Calculated properties

Within PBEsol, the (001) surface of SnGe2O6 [C2/c] (8.0 Å film) is found to have a valence band maximum below the vacuum level of 7.06 eV.
Within PBEsol, the (10-10) surface of ZrMoP [P-62m] (11.9 Å film) (remark: doubtful) is found to have an electronic DOS in a window of about ±0.2 eV centered on the Fermi energy of 0.577 states/eV per atom.
Within LDA, a two-dimensional (2D) nanosheet of cadmium chloride (CdCl<sub>2</sub>) [P-4m2] (layer count 1) is found to have a valence band maximum below the vacuum level of 8.10 eV.
A (100)-oriented surface of Al<sub>5</sub>PAs<sub>4</sub> [I-4m2] (slab thickness = 6.0 Å) was studied in PBEsol, where its valence band maximum below the vacuum level equals 5.40 eV.
cobalt nickel ruthenium silicide (Co<sub>6</sub>NiRuSi<sub>16</sub>) [Fm-3m] was studied in MACE-MPA-0 (machine-learned potential), where its bulk modulus K equals 180 GPa.
Within PBEsol, the (11-20) surface of AlGaO3 [R3c] (7.3 Å film) is found to have an electron affinity of 4.80 eV.
Within rev-vdW-DF2, BN [P-6m2] (remark: without LO-TO splitting) is found to have a highest Γ-point phonon frequency of 1345 cm-1. As measured, BN (hexagonal, AA' stacking, P63/mmc) has a highest zone-centre phonon of 1366 cm⁻¹ (Raman spectroscopy).
Within vdW-DF-cx, the (100) surface of TiAl [P4/nmm] (7.0 Å film) is found to have an electronic DOS in a window of about ±0.2 eV centered on the Fermi energy of 0.894 states/eV per atom.
Within PBE+D3(BJ), a neutral gallium monovacancy (next to 1 Ga and 3 S) in Ga<sub>3</sub>InSe<sub>3</sub>S [P3m1] (+2% biaxial epitaxial strain on (0001) (ordered-phase indexing), 32-atom simulation cell) is found to have a mean radial shift ⟨Δr⟩ of the defect's first neighbours (negative if inward) of 0.198 angstrom and a largest atomic shift in the host crystal of 1.031 angstrom.
A neutral titanium monovacancy (next to 6 N) in HfTi<sub>2</sub>CN<sub>2</sub> [P3m1] (biaxial ε<sub>∥</sub> = +2.4% on (0001), 24 atoms/cell) was studied in PBE, where its electronic DOS in a window of about ±0.4 eV centered on the Fermi energy equals 0.227 states/eV per atom.
Within rigid-ion Morse (force field), TiZn<sub>4</sub>SiO<sub>8</sub> [F-43m] is found to have a cell volume per atom of 10.0 Å3/atom.
A (11-20)-oriented surface of TiNaAsCl [R3m] (slab thickness = 3.5 Å) was studied in LDA, where its surface energy per unit area equals 0.51 J/m2.
Within LDA, a (100)-oriented surface of HfSiSe [P4/nmm] (slab thickness = 3.6 Å) is found to have an E<sub>vac</sub> − E<sub>F</sub> of 4.77 eV.
Within PBE+D3(BJ), LaOI [P4/nmm] is found to have a cell volume per atom of 25.7 Å3/atom. In experiments on LaOI (P4/nmm), the volume is 26.12 Å³/atom (diffraction).
C substituting for N (next to 4 In and 2 Sc) in ScIn3N4 [Pm-3m] (12.5% C) was studied in r²SCAN, where its calculated energy gap between occupied and unoccupied states equals 0.000 eV.
Within vdW-DF-cx, the (100) surface of TiMoGe2Si2 [C2] (4.2 Å film) is found to have an electronic DOS in a window of about ±0.2 eV centered on the Fermi energy of 0.483 states/eV per atom.
A (111)-oriented surface of L12 Al<sub>3</sub>Sc (slab thickness = 14.1 Å) was studied in PBEsol, where its average nearest-neighbour interatomic distance equals 2.847 angstrom, its geometric slab thickness excluding atomic radii equals 12.06 angstrom and its shortest interatomic contact equals 2.827 angstrom.
A neutral tantalum monovacancy in tantalum tungsten nitride (TaW<sub>2</sub>N<sub>3</sub>) [P31c] (vs. pure elements, 36 atoms/cell) was studied in PBE, where its E<sub>form</sub> equals -0.67 eV.
A two-dimensional (2D) nanosheet of rhombohedral MoS<sub>2</sub> (2L) was studied in LDA, where its reciprocal of the direction-averaged inverse hole effective mass equals 1.091 m0.
Within HSE06@PBE, a two-dimensional (2D) nanosheet of WSSe (remark: doubtful) is found to have an electron affinity of 3.75 eV.
tantalum molybdenum nitride (TaMo<sub>2</sub>N<sub>3</sub>) [R32] was studied in MACE-MPA-0 (machine-learned potential), where its G<sub>Hill</sub> equals 165.7 GPa, its VRH Young's modulus equals 437.1 GPa, its ω<sub>max</sub>(Γ) of the simulation cell equals 541.7 cm-1, its mixing energy relative to MoN and TaN in the P-6m2 structure equals 34.02 meV atom⁻¹, its ν<sub>H</sub> equals 0.319 and its longitudinal wave velocity of the polycrystalline aggregate equals 7.467 km s⁻¹.
Within HSE06@PBE, a two-dimensional (2D) nanosheet of tin fluoride (SnF<sub>4</sub>) [I4/mmm] (layer count 1) is found to have a calculated minimum direct band gap of 6.644 eV.
Within MACE-MPA-0 (machine-learned potential), lithium iron zinc arsenide (LiFe<sub>2</sub>ZnAs<sub>2</sub>) [Pmma] is found to have a formation enthalpy of -0.27 eV per atom.
Within RPBE, AgCoAl [I4mm] is found to have an electronic DOS in a window of about ±0.2 eV centered on the Fermi energy of 0.473 states/eV per atom and a Fermi-surface average of v<sub>F</sub> of 4.350 10⁵ m/s.
Within PBE, the (100) surface of Ni2InSb [Pmn21] (5.7 Å film) is found to have an average nearest-neighbour interatomic distance of 2.542 angstrom, a geometric slab thickness excluding atomic radii of 4.198 angstrom and a shortest interatomic contact of 2.485 angstrom.
Within PET-OMat-S (machine-learned potential), a (111)-oriented surface of Mg<sub>3</sub>Lu intermetallic [Pm-3m] (slab thickness = 13.0 Å) is found to have a surface energy per unit area of 0.78 J/m2.
scandium aluminum oxide (Sc<sub>3</sub>AlO<sub>6</sub>) [R3] was studied in GW (G0W0 from PBE), where its calculated electronic band gap equals 6.65 eV.
Within PBEsol, neutral copper in an interstitial position in quartz-type GeO<sub>2</sub> (27 atoms/cell) (remark: doubtful) is found to have a calculated maximum gap around the Fermi energy of 0.895 eV. Measurements on undoped GeO2 (hexagonal, quartz type, P3121) find a band gap of 6.6 eV.
A two-dimensional (2D) nanosheet of Sb<sub>2</sub>Se<sub>2</sub>Te [R-3m] (layer count 1) was studied in PBE+D3(BJ), where its formation enthalpy equals -0.12 eV per atom.
Within PBEsol, a (001)-cut slab of Ta (roughly 13 Å in thickness, outermost Ta sites occupied by Fe) is found to have an electronic DOS in a window of about ±0.2 eV centered on the Fermi energy of 1.296 states/eV per atom, a spin polarization near the Fermi level of -5.93 % and a highest spin moment of any atom of 1.841 Bohr magnetons.
Ta<sub>3</sub>Nb<sub>5</sub> intermetallic [Pmmm] was studied in r²SCAN, where its electronic DOS in a window of about ±0.4 eV centered on the Fermi energy equals 1.349 states/eV per atom.
A (0001)-cut slab of aluminum nitride (AlN) (roughly 15 Å in thickness, outermost Al sites occupied by In) was studied in HSE06@PBE, where its electron affinity equals 2.28 eV.